First-principles data

According to r2SCAN+U, Sr4Ta3VO12 (Im-3m) has a plasma frequency of 2.25 eV, a square root of the mean-square Fermi velocity of 4.42 ×10⁵ m/s, a ρλ of 43.5 ×10⁻¹⁶ Ω m² and a transport spin polarization of -100 %.

According to r2SCAN meta-GGA, magnesium gallium oxide (P4_122, #91) has a mean atoms-in-molecules (AIM) basin volume for Mg of 4.4 Å3, a mean atoms-in-molecules (AIM) basin volume for Ga of 7.8 Å3 and a mean atoms-in-molecules (AIM) basin volume for O of 12.7 Å3.

At the r2SCAN meta-GGA level, MgZnO2 (P3m1) shows a pressure derivative of the band gap of 25.2 meV/GPa, a calculated bandgap volume deformation potential αV of -3.42 eV, a calculated change in the smallest direct energy gap per unit volumetric strain of -3.42 eV and a modulus of hydrostatic compression of 136 GPa.

At the r2SCAN meta-GGA level, AlCaZn17 (R3m, #160) shows a mean atoms-in-molecules (AIM) basin volume for Ca of 13.4 Å3, a mean atoms-in-molecules (AIM) basin volume for Zn of 15.6 Å3 and a mean atoms-in-molecules (AIM) basin volume for Al of 17.6 Å3.

At the r2SCAN meta-GGA level, δ-lithium metaaluminate shows a magnitude of the Al quadrupole coupling constant of 5.97 MHz, an Al NQR frequency ν_NQR (highest line) of 1.79 MHz, a main component Vzz of the EFG tensor at O of -4.13 ×10²¹ V/m², a ηQ(O) of 0.62, a magnitude of the O quadrupole coupling constant of 2.55 MHz and an O NQR frequency ν_NQR (highest line) of 0.719 MHz. In the lab, LiAlO2 (P41212) shows a quadrupole coupling of 3.33 MHz (for Al, for ²⁷Al, by nuclear magnetic resonance, on a single crystal).

At the r2SCAN meta-GGA level, IrMg2P2Ru (Ibam, #72) shows a real part ε1 of the complex permittivity for 633 nm light of 3.4 and an imaginary part of the dielectric constant at a wavelength of 633 nm of 9.4.

According to r2SCAN meta-GGA, BCuSc (Cmcm, #63) has a Sc 3d projected DOS at the Fermi level (states/eV per Sc atom) of 0.46, a Cu 3d projected DOS at the Fermi level (states/eV per Cu atom) of 0.060 and a B 2p projected DOS at the Fermi level (states/eV per B atom) of 0.21.

According to r2SCAN+U+rVV10, NaCaVCl6 (P-31c) has an electron effective mass m* of 9.30 m_e.